LDA (VWN) run on AgRhCuSi (F-43m) finished: DOS within ~0.2 eV of E_F = 0.469 states/eV per atom, avg. Fermi velocity v_F = 7.046 10⁵ m/s
r2SCAN+D3(BJ) run on SiC (Cmmm) finished: V/N = 14 Å^3/atom; vs measured: SiC (R3m): volume = 10.36 Å³/atom (diffraction)
AM05 run on Cs2K2SSe (R3m) (remark: doubtful: it includes the strain energy of another functional's geometry) finished: ΔE_mix vs. R-3m Cs4SSe and R-3m K4SSe = 33.21 meV per atom
rVV10 run on Li2ReCl6 (R-3) finished: lowest q = 0 optical phonon frequency ν_opt (minus sign if imaginary) = 92.86 cm-1
PET-OMat-S (machine-learned potential) run on Rb2ThCl4IBr (Cm) finished: ΔE_f = -2.1 eV/atom
r2SCAN run on Sc2TaPt3 (Immm) finished: ΔE_f = -1.1 eV/atom
LDA run on Be3N2 (P6_3/mmc), +2.4% biaxial strain parallel to (0001) finished: V/N = 7 Å^3/atom; vs measured: unstrained Be3N2 (Ia-3): volume = 6.75 Å³/atom (diffraction)
MACE-MPA-0 (machine-learned potential) run on Cd3ZnSTe3 (R3m) finished: lowest q = 0 optical phonon frequency ν_opt (minus sign if imaginary) = 24.78 cm-1
PET-OMat-S+D3(BJ) (machine-learned potential) run on YNaSe2 (P-3m1) finished: V/N = 25 Å^3/atom
HSE06 run on Co4NbV3 (I4/mmm) finished: DOS within ~0.4 eV of E_F = 0.855 states/eV per atom, maximum zone-centre phonon frequency ω_max of the modelled cell = 327.9 cm-1, ΔE_mix vs. P4/mmm CoV and P4/mmm CoNb = 32.58 meV per atom
r2SCAN run on CuSnSb (P3m1) finished: DOS within ~0.2 eV of E_F = 0.371 states/eV per atom, avg. Fermi velocity v_F = 9.869 10⁵ m/s
r2SCAN run on Rb2Li2TeSe (Imma), +1% strain applied along the [001] axis finished: V/N = 30 Å^3/atom
HSE06 run on GaAlB2As3P (Pm) finished: maximum zone-centre phonon frequency ω_max of the modelled cell = 693.6 cm-1, ΔE_mix vs. Pm GaAlB2P4 and Pm GaAlB2As4 = -30.59 meV per atom
mBEEF run on Mn2OsC6As6 (P-31m) finished: net magnetic moment μ = 0.7 μB per atom
PBEsol run on Ta2V2CN (P3m1), on the lattice of Ta2Nb2CN finished: bulk resistivity at room temperature = 35 uOhm cm
r2SCAN+rVV10 run on MnNi2Zn4 (R-3m) finished: net magnetic moment μ = 0.6 μB per atom
r2SCAN run on CaMg2N2 (P-3m1), -0.75% strain applied along the [0001] axis finished: calculated direct band gap = 2.803 eV; vs measured: unstrained CaMg2N2 (P-3m1): band gap = 3.25 eV (powder, optical reflectance)
r2SCAN run on TiNbCSi (Pmm2) finished: V/N = 14 Å^3/atom
rVV10 run on Cu2VS4 (P-42m), +2.4% equibiaxial strain in (001), other strain components zero (remark: without LO-TO splitting) finished: ω_max(Γ) = 437 cm-1
r2SCAN run on Li2Ba2ZrSe5 (C2/m) finished: mean Se–neighbor distance (2 nearest neighbors) = 2.581 Å
LDA run on SrPbS2 (P4/mmm) finished: CBM effective mass = 0.14 m₀
LDA run on ordered ZnS0.8Te0.2 (I-4m2) finished: calculated band gap = 1.1 eV
HSE06 run on ZrMoSe2Te2 (P-6m2) (remark: doubtful: it includes the strain energy of another functional's geometry) finished: ΔE_f = -0.6 eV/atom
PBEsol run on InGa2P2Sb (Imm2) (remark: doubtful: differences from other cells or methods may come from unequal k-meshes, smearings or other settings; without LO-TO splitting) finished: ω_max(Γ) = 328 cm-1
r2SCAN run on Y6AlGaN2 (Fm-3m), sheared by +6.75% between the [110] and [001] axes (remark: without LO-TO splitting) finished: ω_max(Γ) = 441 cm-1
PBEsol+D3(BJ) run on Sn7Pb (P-43m) (remark: doubtful: it includes the strain energy of another functional's geometry) finished: mixing energy relative to Sn and Pb in the Fd-3m structure = 10.27 meV per atom
SevenNet-l3i5 (machine-learned potential) run on Au2Ag3In (P-6m2) finished: ΔE_f = 0.0 eV/atom
PBEsol run on Pt2P3N (P2_1) (remark: without LO-TO splitting) finished: ω_max(Γ) = 686 cm-1
OFR2 run on Ni2B (I4/mcm) finished: DOS within ~0.2 eV of E_F = 0.605 states/eV per atom
PBEsol+U+D4 run on CaCu2SiTe4 (I-42m) finished: directionally averaged hole effective mass (harmonic mean) = 0.475 m₀
r2SCAN run on InSbO4 (P21/c) finished: maximum zone-centre phonon frequency ω_max of the modelled cell = 770.2 cm-1
r2SCAN+D3(BJ) run on TlNbO3 (R3m) finished: V/N = 14 Å^3/atom